Mg6STeSe4 in C2/m by PET-MAD-S 1.6 (machine-learned potential) => enthalpy of formation -1.40 eV atom⁻¹
ZrSnSe4, ultrathin sheet by LDA => average DOS within approximately ±0.2 eV of the Fermi level 0.225 states/eV per atom
UPTe in P4/nmm by HSE06 (remark: doubtful: it relaxed to a cell whose proportions differ from the given one's by over 8%) => volume 24.2 A^3/atom [expt.: UPTe (I4/mmm): volume 23.85 Å³/atom (diffraction)]
In3AlNAs3 in P3m1, biaxial ε_∥ = -1.2%, (0001) plane by vdW-DF => strain energy per atom 2.722 meV atom⁻¹, average in-plane stress (tensile positive) -1.421 GPa
RbKTe5 in Cm by N12 (remark: doubtful: the gap is so narrow that the bands may be inverted) => directionally averaged hole effective mass (harmonic mean) 0.364 m_e
Zn2BeCd3Se6 in P3m1 by PET-MAD-S 1.6 (machine-learned potential) (remark: without LO-TO splitting) => top zone-centre optical mode 536 cm-1
NbAu2 in P6/mmm, biaxial ε_∥ = +3%, (0001) plane by revTPSS => strain energy per atom 39.66 meV atom⁻¹, average in-plane stress (tensile positive) 11.99 GPa
Pb2SnO4 in I4/mmm by PBEsol => calculated bandgap energy 2.08 eV
Pb2Ti3O8 in C2/m by r²SCAN => conduction-band effective mass 1.44 m_e
La6Zn4CdSi in Cmmm by PET-MAD-S 1.6 (machine-learned potential) => volume 26.7 A^3/atom
TiZr3O8 in P-4m2 by PBEsol => volume 10.8 A^3/atom
Ca5Ga4Sn in P4/mmm by HSE06 => volume 25.6 A^3/atom